As measured, bulk ZnSe (wurtzite, P63mc) has a band gap of 2.8 eV. Calculations on the (10-10) surface of wurtzite ZnSe [P63mc] (10.5 Å film) with HSE06@PBE yield a theoretical smallest direct gap of 2.575 eV.

Experiment gives bulk Li2CO3 (C2/c) an optical gap of 7.5 eV (roughly, between 7.1 and 7.6 eV by the onset's assumed shape, at 295 K, by reflection electron energy loss spectroscopy). With PBE, we obtain for the (001) surface plane of zabuyelite (lithium carbonate) [C2/c] (film 5.8 angstroms in thickness) a theoretical smallest direct gap of 5.066 eV.

When bulk Sb2SeTe2 (R-3m) is measured, the band gap is 0.34 eV (296 K, optical transmission). With HSE06, we obtain for a 2D sheet of Sb2SeTe2 [R3m] (layer count 1) a theoretical smallest direct gap of 1.236 eV.

Calculations on ordered CaCl1.5Br0.5(11-20) surface [P-6m2] (film 7.1 angstroms in thickness) with PBE0@PBE yield a theoretical smallest direct gap of 6.207 eV.

Calculations on ordered Ba0.5Sr0.5O(110) surface [P4/mmm] (film 8.2 angstroms in thickness) with HSE06@PBE yield a theoretical smallest direct gap of 3.183 eV.

With PBE0@PBE, we obtain for Cd2ZnS2Se [I-4m2] a theoretical smallest direct gap of 2.745 eV.

Calculations on Cd2MgSe3 [I-4m2] with HSE06@PBE yield a theoretical smallest direct gap of 2.023 eV.

With LDA, we obtain for Sn2CGe(11-20) surface [R3m] (film 3.9 angstroms in thickness) a theoretical smallest direct gap of 0.628 eV.

Calculations on GaAl4P4As(11-20) surface [R3m] (film 3.9 angstroms in thickness) with SCAN yield a theoretical smallest direct gap of 2.529 eV.

With HSE06, we obtain for ordered Sc0.5Al0.5N(11-20) surface [P-6m2] (film 3.5 angstroms in thickness) a theoretical smallest direct gap of 2.176 eV.

Calculations on SnGeSSe [Pmc21] with HSE06@PBE yield a theoretical smallest direct gap of 1.414 eV.

Experiment gives GaTe0.5Se0.5 (alloy, monoclinic, C2/m) a band gap of 1.8 eV (nanostructure, photoluminescence). With PBEsol+D3, we obtain for a sheet of Ga2TeSe [R3m] (2 layers) a theoretical smallest direct gap of 0.968 eV.